Compound, Symmetry, System, observed, Functional, Remark, Result
GePb2Sn2, "Imm2, no. 44", -, -, LDA, -, incompressibility 43 GPa
Ni6Si6Zr, "P6/mmm, no. 191", -, -, PBEsol, -, volume per atom 12.1 Å³ per atom
α-chromium, -, -, "shear modulus = 115 GPa (bcc, polycrystal), Young's modulus = 279.2 GPa (298 K), C11 = 350 GPa (single crystal, 300 K), C12 = 67.8 GPa (single crystal, 300 K)", r²SCAN, -, density of electronic states g(E) within roughly 0.2 eV on either side of the Fermi level 0.609 states/eV per atom; mean Fermi velocity ⟨vF⟩ 5.676 10⁵ m/s; VRH shear modulus G 143.9 GPa; E_Hill 369.9 GPa; elastic modulus C11 571.9 GPa; elastic modulus C12 144.6 GPa
Au2CuSn3, "P-3m1, no. 164", -, -, PBE, -, formation energy per atom -0.15 eV atom⁻¹
antimony oxysulfide (Sb2OS2), -, "2D form, +4.8% uniaxial strain in its plane, at right angles to a shortest lattice vector", -, HSE06, -, VBM depth below vacuum 5.93 eV
delta-TiCu, P4/mmm, -, -, PBEsol, -, lowest zone-center optical phonon frequency (negative if imaginary) 202.1 cm⁻¹
tellurium (Te), "Pm-3m, no. 221", +2% biaxial strain in the (001) plane, unstrained Te (P3121): volume = 34.00 Å³/atom (diffraction), LDA, -, volume per atom 31.9 Å³ per atom
AsNb2O10Ta, "P4mm, no. 99", -, -, SevenNet-l3i5 (machine-learned potential), -, lowest zone-center optical phonon frequency (negative if imaginary) -198.7 cm⁻¹
Fe3Pd4Pt, "P4/mmm, no. 123", -, -, PBEsol, -, magnetic moment 1.35 Bohr magnetons per atom
FeSi, P63/mmc, started as NiAs type, "FeSi (FeSi type, P213): formation enthalpy = -19.2 kcal/mol", PBEsol, -, formation energy per atom -0.43 eV atom⁻¹
zinc-blende GeSi, "F-43m, no. 216", -, "Si0.5Ge0.5 (diamond-type random alloy, Fd-3m): highest zone-centre phonon = 490 cm⁻¹ (film, 300 K, Raman scattering)", PBEsol, without LO-TO splitting, maximum zone-center phonon frequency (no LO-TO splitting) 407 cm⁻¹
MgO4Zn3, "P-43m, no. 215", -3% uniaxial strain along [001], "MgO4Zn3 (alloy, P63mc): band gap = 3.83 eV (film, optical absorption)", HSE06, -, calculated band gap Eg 2.88 eV
ClCu3S3Te, "R3m, no. 160", -, -, HSE06, -, calculated band gap Eg 1.73 eV
MoP3TaV, "P-6, no. 174", -, -, PET-OMAD-S (machine-learned potential), -, VRH shear modulus G 121.4 GPa; E_Hill 302.3 GPa; elastic modulus C11 282.1 GPa; elastic modulus C12 112.3 GPa; elastic modulus C13 155.4 GPa; elastic modulus C33 417.7 GPa
Co2InNi, "I4/mmm, no. 139", -, -, PBEsol, -, magnetic moment 0.75 Bohr magnetons per atom
Ge2HfO5Zn, "P3m1, no. 156", -, -, LDA, doubtful, average electron effective mass 0.65 mₑ
rock-salt cesium iodide, -, -, "CsI (CsCl type, Pm-3m): Poisson's ratio = 0.26; CsI (cubic, Pm-3m): shear modulus = 7.1 GPa (293 K, polycrystalline average calculated from single-crystal elastic data), Young's modulus = 18 GPa (293 K, polycrystal average from single-crystal data)", PET-OMAD-S+D3(BJ) (machine-learned potential), -, VRH shear modulus G 4.17 GPa; E_Hill 11.22 GPa; elastic modulus C11 32.29 GPa; elastic modulus C12 1.87 GPa; elastic modulus C44 1.03 GPa; VRH Poisson's ratio 0.344
trigonal Se, P3221, "-3.6% biaxial strain in the (0001) plane, other dimensions held", unstrained Se (P3221): highest zone-centre phonon = 237 cm⁻¹ (Raman-active A1 mode), optB88-vdW, without LO-TO splitting, maximum zone-center phonon frequency (no LO-TO splitting) 195 cm⁻¹
FeTe2, P63/mmc, -, FeTe2 (Pnnm): volume = 21.44 Å³/atom (diffraction), LDA, -, volume per atom 23.0 Å³ per atom
AlGa3P3Sb, "P3m1, no. 156", -, -, PBEsol, -, D_calc 4.214 g/cc; mean NN distance 2.397 angstrom; cell length a 3.955 angstrom; unit-cell parameter c 13.11 angstrom; avg. NN distance at the P site (4 neighbors) 2.392 angstrom
BaHf2O6Pb, "Pm, no. 6", -, -, PBE, -, average electron effective mass 0.82 mₑ
MgCdGa4O8, F-43m, -, -, PBEsol, -, D_calc 5.856 g/cc; mean NN distance 2.009 angstrom; cell length a 8.511 angstrom; avg. NN distance at the Ga site (6 neighbors) 2.011 angstrom
PbSnO2, Cmc21, at 3 GPa, -, LDA, -, volume per atom 16.0 Å³ per atom
CoGe3NaO8, "Pc, no. 7", -, -, PBE+U, -, magnetic moment 0.31 Bohr magnetons per atom
CoNi3Ge2Si2, Pm, -, -, PET-OMat-S (machine-learned potential), -, incompressibility 157 GPa
CdSeMoO6, -, "sheet, +1.5% biaxial strain in its plane", -, LDA, -, VBM depth below vacuum 8.68 eV
Mn4Se3Te, -, "2D form, +0.75% uniaxial strain along a shortest lattice vector", -, PBEsol, -, in-plane lateral strain -0.653 %
orthorhombic tridymite (SiO2), C2221, +2% biaxial strain in the (001) plane, -, non-SCC DFTB (tight binding), -, "energy relative to the unstrained structure 2.655 meV per atom; average in-plane normal stress (+ tensile, − compressive) 1.542 GPa"
CuPt, "P4/mmm, no. 123", at 9 GPa, -, PBE, -, density of electronic states g(E) within roughly 0.2 eV on either side of the Fermi level 0.864 states/eV per atom; mean Fermi velocity ⟨vF⟩ 4.098 10⁵ m/s
AlInSe3, "P63/mmc, no. 194", -, -, PET-OMAD-S (machine-learned potential), -, incompressibility 66 GPa
Cs2PbO3, Cmcm, +3% biaxial strain in the (001) plane, -, MACE-MPA-0+D3(BJ) (machine-learned potential), -, volume per atom 23.8 Å³ per atom
grattarolaite (Fe3O7P), -, -2.25% biaxial strain in the (0001) plane, -, PBE, not the ground state; doubtful: the gap is so narrow that the bands may be crossed or inverted, calculated band gap Eg 0.08 eV